At the HSE03 level, AgMgPdY (F-43m) shows a density of states within about 0.2 eV of the Fermi energy of 0.594 states/eV per atom and a mean Fermi speed of 6.561 10⁵ m/s. According to PBEsol, MoNb5 (Cmmm) has a density of states within about 0.2 eV of the Fermi energy of 1.161 states/eV per atom. At the r2SCAN-L level, Si substituting for C (SiC) in MAX-phase niobium gallium carbide (1 of 8 replaced) (remark: doubtful: it includes the strain energy of another functional's geometry) shows a ΔE_sub of 3.2 eV. According to HSE06, the neutral Ge self-interstitial (Ge_{i}) in CGe10Si (Cm) (cell size N_atoms = 36) (remark: doubtful: the average over energy may be far from the value at the Fermi level itself, and can even change the other way) has a density of states within about 0.4 eV of the Fermi energy of 0.024 states/eV per atom. According to LDA, Au substituting for Ni (AuNi) in D019 InNi3 (1 of 18 replaced) (remark: doubtful: it includes the strain energy of another functional's geometry) has a ΔE_sub of 0.2 eV. According to LDA, the neutral Ge vacancy (VGe) (site 1 of 6) in Ge6Si5Sn5 (P3m1) (cell size N_atoms = 64) has a density of states within about 0.4 eV of the Fermi energy of 0.162 states/eV per atom. According to r²SCAN, the (11-20) surface of BaPd2Au (R-3m) (6.9 Å film) has a ⟨dNN⟩ of 2.763 Å, a film thickness (nucleus to nucleus) of 4.770 Å and a smallest interatomic separation of 2.672 Å. At the MS1 level, Zn substituting for Pd (ZnPd) (12-fold site) in AuPd8Sn6 (R-3) (1 of 16 replaced) shows a density of states within about 0.4 eV of the Fermi energy of 0.339 states/eV per atom. At the r²SCAN level, N substituting for O (NO) in Ba2LaO6Ta (R-3) (1 of 18 replaced) shows a ΔE_sub of 5.4 eV. According to SOGGA, Sn substituting for Al (SnAl) in AlC3Y3 (Pmma) (1 of 4 replaced) has a density of states within about 0.4 eV of the Fermi energy of 0.315 states/eV per atom. At the mBEEF level, a (10-10)-cut slab of CuTe2Ti6 (slab thickness of about 12 Å, indexed in the ordered cell, Ti atoms nearest the surface replaced with Hf) shows a density of states within about 0.2 eV of the Fermi energy of 0.752 states/eV per atom, a spin polarization near the Fermi level of 16.29 % and a maximum site-projected spin moment of 0.821 μ_B. According to LDA, AgBaCuO2 (C2/c) (remark: doubtful: it includes the strain energy of another functional's geometry) has an E_form of -1.5 eV/atom. At the r2SCAN+D3(BJ)-ATM level, a (311) slab of α-lithia (18.0 Å thick film) shows a surface formation energy of 1.9 J/m^2. According to r²SCAN, Cl substituting for Te in CuSbTe (P213) (1 in 8) has a unit-cell edge length a of 6.546 Å, a mean dopant–neighbour distance over the 4 closest atoms of 2.851 Å and a volume change per atom of -0.206 %. At the SevenNet-l3i5 (machine-learned potential) level, CuLa3 (P4/mmm) (remark: doubtful: it relaxed to a cell whose proportions differ from the given one's by over 8%) shows a GH of 8.49 GPa, a polycrystalline Young's modulus (Hill) of 23.56 GPa, an elastic constant C11 of 54.58 GPa, an elastic constant C12 of 23.18 GPa, an elastic constant C13 of 27.54 GPa and an elastic constant C33 of 49.17 GPa. At the r2SCAN+SOC level, a (11-20) slab of C4SiTiW2 (P3m1) (8.0 Å thick film) (remark: doubtful: the gap is so narrow that the bands may be crossed or inverted) shows a computed Eg (direct) of 0.114 eV. At the mBEEF level, the neutral Hf vacancy (VHf) (site 1 of 3) in Hf3Se9TeTi2 (P3m1) (cell size N_atoms = 45) shows a density of states within about 0.4 eV of the Fermi energy of 0.342 states/eV per atom. At the PBEsol level, a (100) slab of AlRuZr (Cmcm) (6.1 Å thick film) shows a density of states within about 0.2 eV of the Fermi energy of 0.769 states/eV per atom. At the HSE06 level, a (11-20)-cut slab of Hg2Yb (approximately 10 Å thick, with Au on the outermost Hg sites) shows a computed electronic band gap of 0.0 eV. According to PET-MAD-S 1.6 (machine-learned potential), a (010) slab of Pb5SSe2Te2 (C2/m) (4.4 Å thick film) has a surface formation energy of 0.2 J/m^2. According to WC, a (100) slab of ScSiZr (P4/nmm) (8.0 Å thick film) has a density of states within about 0.2 eV of the Fermi energy of 0.972 states/eV per atom. According to HSE06, N substituting for C (NC) in CGaMnTi (P-6m2) (1 of 8 replaced) has a density of states within about 0.4 eV of the Fermi energy of 0.269 states/eV per atom, a spin polarization near the Fermi level of -24.71 %, a total spin magnetic moment of the cell of 28.74 μ_B and a maximum site-projected spin moment of 3.730 μ_B. According to TASK, zircon-type scandium orthovanadate (I41/amd) has a computed largest eigenvalue gap in the neighborhood of the Fermi level of 3.519 eV and a computed electronic gap between occupied and empty levels of 3.519 eV. Measurements on ScVO4 (I41/amd) find an optical gap of 3.49 eV (77 K, lowest band of the luminescence excitation spectrum). At the HSEsol level, the (100) surface of VMoRu (P4/nmm) (6.0 Å film) shows an electron work function of 3.9 eV.